Calculations on the V$_{\mathrm{In}}^{0}$ defect (site 3 of 4) in Al$_{2}$In$_{4}$As$_{3}$Sb$_{3}$ [P3m1] (36-atom cell) with HSEsol (remark: doubtful) yield a total spin magnetic moment of the cell of 0.000 Bohr magnetons and a highest spin moment of any atom of 0.003 Bohr magnetons.
Calculations on Ti$_{3}$Ag$_{2}$TeP$_{6}$O$_{24}$ [R3] with DFT-PBEsol yield an a of 8.611 Å and a c-axis length of 22.18 Å.
Calculations on TiNbAlC (titanium niobium aluminum carbide) [P$\bar{6}$m2] with AM05 yield a mean density of states in a window of roughly ±0.4 eV centred on E$_{F}$ of 0.346 states/eV per atom.
Calculations on Bi substituting for Ge (site 5 of 5) in SiGe [Cm] (1 in 15) with PET-OMat-S (machine-learned potential) yield a substitutional energy of 1.49 eV.
Calculations on the Au$_{\mathrm{Pt}}$ defect in PtPdNi$_{2}$Si$_{4}$ (platinum palladium nickel silicide) [Pm] (1 in 4) with DFT-r2SCAN yield a mean density of states in a window of roughly ±0.4 eV centred on E$_{F}$ of 0.291 states/eV per atom.
With PET-OMat-S (machine-learned potential), we obtain for YIn3N4 [Cmmm] an arithmetic mean of the Voigt and Reuss shear moduli of 85.59 GPa, a modulus of elasticity (Hill average) of 219.8 GPa, a Hill-averaged Poisson ratio of 0.284, a polycrystalline longitudinal sound velocity of 6.137 km/s, a polycrystalline transverse sound velocity of 3.371 km/s and a θ$_{D}$ from elastic constants of 470.0 K.
With DFT (LDA), we obtain for a (11$\bar{2}$0)-oriented surface of In$_{3}$PAs$_{2}$ [P3m1] (8.6 Å film) (remark: doubtful: it includes the strain energy of another functional's geometry) a surface energy γ of 0.66 J/m^2.
Calculations on the (110) surface of Pb2SeS [P4/mmm] (9.2 Å film) with DFT (LDA) (remark: doubtful: it includes the strain energy of another functional's geometry) yield a surface energy γ of 0.37 J/m^2.
Calculations on N substituting for S (site 1 of 3) in TiSnS3Se [P3m1] (under +1.6% of biaxial strain in the (0001) plane, 1 in 12) with PBE+D3(BJ) (remark: doubtful) yield a total spin magnetic moment of the cell of 0.312 Bohr magnetons and a highest spin moment of any atom of 0.181 Bohr magnetons.
With MACE-MPA-0 (machine-learned potential), we obtain for a (0001)-oriented surface of intermetallic Fe$_{2}$Ni [P$\bar{3}$m1] (12.1 Å film) a surface energy γ of 2.57 J/m^2.
Calculations on Al$_{3}$GaAs$_{3}$Sb [Cm] with PBE+D3(BJ) (remark: doubtful: it includes the strain energy of another functional's geometry) yield an E$_{form}$ of -0.32 eV/atom.
Calculations on a (10$\bar{1}$0)-oriented surface of SnC (tin carbide) [P6$_{3}$mc] (9.2 Å film, hydrogen-capped) with DFT-PBEsol yield a computed minimum vertical band gap of 1.742 eV.
Calculations on KNbO$_{3}$ (potassium niobate) [Pm$\bar{3}$m] with DFT-PBE yield a volume of 13.1 Å3/atom. As measured, KNbO3 (P4mm) has a volume of 12.98 Å³/atom (diffraction).
With SevenNet-0 (machine-learned potential), we obtain for the N$_{\mathrm{O}}$ defect in cuprite (cuprous oxide) (1 in 8) a substitutional energy of 2.32 eV.
Calculations on HfSnS$_{4}$ (hafnium tin sulfide) [C2/m] with rev-vdW-DF2 yield an a of 13.25 Å, a cell parameter along the b axis of 3.642 Å, a c-axis length of 6.387 Å, a density ρ of 5.170 g/cc, an average nearest-neighbor distance of 2.557 Å and an interaxial angle β in the conventional cell of 117.5 °.
With DFT-PBEsol, we obtain for FeCo$_{3}$Si$_{4}$ (iron cobalt silicide) [R3] a volume of 10.6 Å3/atom.
With DFT-PBEsol, we obtain for the (100) surface of Si3C2Ge [I-4m2] (4.9 Å film) an electron work function of 4.96 eV.
Calculations on the (001) surface of rutile SnO2 [P42/mnm] (4.8 Å film) with DFT-r2SCAN yield a conduction band minimum below the vacuum level of 5.61 eV. Experiment gives SnO2 (P42/mnm) an electron affinity of 4.45 eV.
Calculations on the F$_{\mathrm{i}}^{0}$ defect in B2 cesium chloride (32-atom cell) with DFT-PBE yield a total spin magnetic moment of the cell of 1 Bohr magnetons and a highest spin moment of any atom of 0.360 Bohr magnetons.
Calculations on a (010)-oriented surface of ordered Hf$_{0.5}$Ti$_{0.5}$S$_{2}$ [Pc] (18.6 Å film) with DFT-r2SCAN (remark: doubtful: it includes the strain energy of another functional's geometry) yield a surface energy γ of 0.89 J/m^2.
With DFT (LDA), we obtain for the Sn$_{\mathrm{Sb}}$ defect (site 1 of 2) in a sheet of GeSb$_{2}$S$_{2}$Te$_{2}$ (12.5% Sn) (remark: doubtful) an electron work function of 5.13 eV.
Calculations on a sheet of BiSbI6 [P312] (3 layers) with DFT (LDA) yield a conduction band minimum below the vacuum level of 4.38 eV.
Calculations on the V$_{\mathrm{Al}}^{0}$ defect (site 3 of 6) in Al$_{3}$As$_{2}$Sb [P3m1] (48-atom cell, from the pure elements) with MACE-MPA-0 (machine-learned potential) yield an energy of formation of 2.41 eV.
With HSE06@PBE, we obtain for Li$_{9}$Bi$_{2}$Sb (lithium bismuth antimonide) [Immm] a computed VBM–CBM gap of 0.91 eV.
With SevenNet-l3i5 (machine-learned potential), we obtain for W substituting for Mo in NbMoN2 [P-3m1] (1 in 8) a substitutional energy of -1.27 eV.
Calculations on a (10$\bar{1}$0)-oriented surface of w-boron nitride [P6$_{3}$mc] (11.1 Å film) with DFT-PBE yield a surface energy γ of 1.95 J/m^2.
With DFT-PBE, we obtain for ordered RuGe$_{0.5}$Si$_{0.5}$ [P2$_{1}$] (remark: doubtful: it includes the strain energy of another functional's geometry) an E$_{form}$ of -0.41 eV/atom.
With DFT (LDA), we obtain for a (110) film of Rh (about 8 Å thick, with Ni for the outermost Rh) a mean density of states in a window of roughly ±0.2 eV centred on E$_{F}$ of 1.889 states/eV per atom, a spin polarization near the Fermi level of -6.31 % and a highest spin moment of any atom of 0.517 Bohr magnetons.
With PBE+D3(BJ), we obtain for the V$_{\mathrm{Se}}^{0}$ defect (next to 3 In) in Ga$_{3}$InSe$_{2}$S$_{2}$ [P3m1] (32-atom cell) an average displacement of first-nearest-neighbor atoms away from the defect site of -0.262 Å and a largest atomic shift in the host crystal of 0.273 Å.
Calculations on WNbTa$_{4}$CN$_{5}$ [Pm] with WC yield a mean density of states in a window of roughly ±0.4 eV centred on E$_{F}$ of 0.148 states/eV per atom.
With PBE+D3(BJ), we obtain for a nanosheet of AsPTe$_{3}$ [C2/m] (2 layers) a conduction band minimum below the vacuum level of 4.04 eV.
Calculations on Ta5Sb3As [Cm] with revPBE (remark: doubtful: it includes the strain energy of another functional's geometry) yield a formation energy referenced to the I4/m phases of Ta$_{5}$As$_{4}$ and Ta$_{5}$Sb$_{4}$ of 4.557 meV per atom.